DFT results

With PBEsol, we obtain for InAlS2 (space group C2/c) a mean electron mass of 0.19 electron masses. With PBEsol, we obtain for body-centered cubic lithium (-2.4% [001] uniaxial strain) a volume of 20.3 Å³ per atom. Measurements on unstrained Li (Im-3m) find a volume of 21.05 Å³/atom (20 K, diffraction). With HSE06, we obtain for Hf2NbAu (space group P4/mmm) a lowest optical phonon at the zone centre (negative if imaginary) of 93.79 cm⁻¹. Calculations on Sc4InSiC2 (space group P-6m2) with r2SCAN+SOC yield an energy of formation of -0.70 eV per atom. Calculations on In2SSe2 (space group I41md) with rev-vdW-DF2 yield a calculated band gap of 1.30 eV. With SevenNet-l3i5 (machine-learned potential), we obtain for Lu3TaO7 (space group C2221) (cell parameters taken from La3TaO7) (remark: without LO-TO splitting) a top optical phonon of 778 cm⁻¹. Calculations on zircon-type ScVO4 (space group I41/amd) with LDA yield an energy of formation of -3.24 eV per atom. With PET-MAD-S 1.6 (machine-learned potential), we obtain for TiNbSnC (space group P63mc) an elastic constant C44 of 83.97 GPa, a Poisson's ratio (Hill average) of 0.255, a longitudinal speed of sound in a polycrystal of 5.530 km/s, a transverse speed of sound in a polycrystal of 3.172 km/s and an elastic Debye temperature of 421.7 K. With MACE-MPA-0 (machine-learned potential), we obtain for MgRhNiIn (space group F-43m) an energy of formation of -0.37 eV per atom. With PBEsol+DMFT, we obtain for WRh (space group Pmma) ((010) biaxial strain, ε = +1.2%) a largest lasting moment of a d shell in the paramagnet of 0.030 μB, a largest instantaneous moment of a d shell of 1.277 μB and a mass enhancement of the quasiparticles of 1.043. With TM, we obtain for Mg2SnGeAs4 (space group I-4) (cell parameters taken from Cd2SnGeAs4) a calculated band gap of 0.90 eV. With r2SCAN, we obtain for TiZrC2 (space group R-3m) a resistivity times mean free path, ρλ (along c) of 24.12 10⁻¹⁶ Ω m².